Calculated properties

Compound  Space group  System  experimental value  Theory  Remark  Highest zone-center phonon frequency [cm⁻¹]
Ga2BAlN3P  Pm  -  -  DFT (PBEsol)  without LO-TO splitting  857
AuBiOSe  Cmme  on the lattice of AuBiOS  -  HSE06 hybrid DFT  without LO-TO splitting  427
Y2InCu3O6  C2/m, #12  12 GPa  -  DFT (PBEsol)  without LO-TO splitting  732
CsCl-type MnZn  -  lattice fixed to that of MnAl  -  HSE06 hybrid DFT  without LO-TO splitting  216
CaScCo2Pb2  P-3m1, #164  -  -  DFT (PBEsol)  without LO-TO splitting  232
zinc-blende BP  -  -2% uniaxial deformation along [110]  unstrained BP (zinc blende, F-43m): highest zone-centre phonon = 794 cm⁻¹ (300 K, Raman scattering)  BLYP  without LO-TO splitting  800
AlS  P63/mmc, #194  6 GPa  -  rVV10  without LO-TO splitting  517
Ti4BO  P2/m  -  -  HSE06 hybrid DFT  without LO-TO splitting  697
ScCu4Cd  F-43m, #216  (110)-plane biaxial strain: +2.4%, cell clamped out of plane  -  DFT (PBEsol)  without LO-TO splitting  285
ZrIr2Ga  I4/mmm, #139  -  -  PET-OMat-S (machine-learned potential)  without LO-TO splitting  225
Pb3SnSeTe3  P4/mmm, #123  biaxially strained by +3% in the (001) plane  -  DFT (PBEsol)  without LO-TO splitting  122
trigonal BaSi2  P-3m1, #164  biaxially strained by +0.75% in the (10-10) plane  BaSi2 (orthorhombic, Pnma): highest zone-centre phonon = 486 cm⁻¹ (film, Raman microscopy)  SOGGA  without LO-TO splitting  429
In4Ga2N5As  P3m1, #156  -  -  DFT (PBEsol)  without LO-TO splitting  609
ordered GeSe1.5S0.5  Fmm2, #42  -  -  DFT (PBEsol)  without LO-TO splitting  339
pyrite-type SiO2  -  -  SiO2 (P42/mnm): highest zone-centre phonon = 966.2 cm⁻¹ (Raman)  r2SCAN meta-GGA  without LO-TO splitting  834
ordered CsNa1.5Li0.5Sb0.5As0.5  Pm, #6  -  -  DFT (PBEsol)  without LO-TO splitting  277
ZnIn4N4S  R3m, #160  biaxially strained by -2% in the (0001) plane  -  DFT (PBEsol)  without LO-TO splitting  608
InSnSb  P3m1, #156  -  -  HSEsol+SOC  without LO-TO splitting  129
low-pressure Mg3BN3  -  biaxially strained by -1.5% in the (0001) plane  -  DFT (PBEsol)  without LO-TO splitting  1825
Ga2AlAsTe3  Cm, #8  -  -  DFT (PBEsol)  without LO-TO splitting  357
Zr3C2  P-3m1, #164  (11-20)-plane biaxial strain: +1.5%, cell clamped out of plane  -  HSE06 hybrid DFT  without LO-TO splitting  571
ordered In0.25Ga0.75P0.75As0.25  Amm2, #38  +0.5% uniaxial deformation along [001]  -  MACE-MPA-0+D3(BJ) (machine-learned potential)  without LO-TO splitting  361
Zn6SeSTe4  I222, #23  biaxially strained by -2.4% in the (010) plane  -  r2SCAN meta-GGA  without LO-TO splitting  276
YAlF6  Fm-3m, #225  -  -  BLYP  without LO-TO splitting  623
ordered Hf0.5Zr0.5GeO4  I-4m2, #119  (100)-plane biaxial strain: +3%, cell clamped out of plane  -  DFT (PBEsol)  without LO-TO splitting  819
Sc2AgGa3  Pmm2, #25  16 GPa  -  PET-OMat-S (machine-learned potential)  without LO-TO splitting  299
InScO2  R-3m  -  -  r2SCAN meta-GGA  without LO-TO splitting  607
ilmenite-type NiTiO3  -  -1.5% uniaxial deformation along [0001]  unstrained NiTiO3 (R-3): highest zone-centre phonon = 705 cm⁻¹ (powder, Raman spectroscopy)  r2SCAN meta-GGA  not the ground state; without LO-TO splitting  697
Cs2SrOsO6  Fm-3m, #225  -  -  SevenNet-l3i5+D3(BJ) (machine-learned potential)  without LO-TO splitting  752
GaB3Sb2As2  Cm, #8  -2% uniaxial deformation along [010]  -  PET-OMAD-S (machine-learned potential)  without LO-TO splitting  629
LaSF  R-3m, #166  -  -  DFT (PBEsol)  without LO-TO splitting  373
3R β-CuCNS  -  -  highest zone-centre phonon = 2173 cm⁻¹ (3-layer polytype, powder, Raman)  r2SCAN+D4  without LO-TO splitting  2205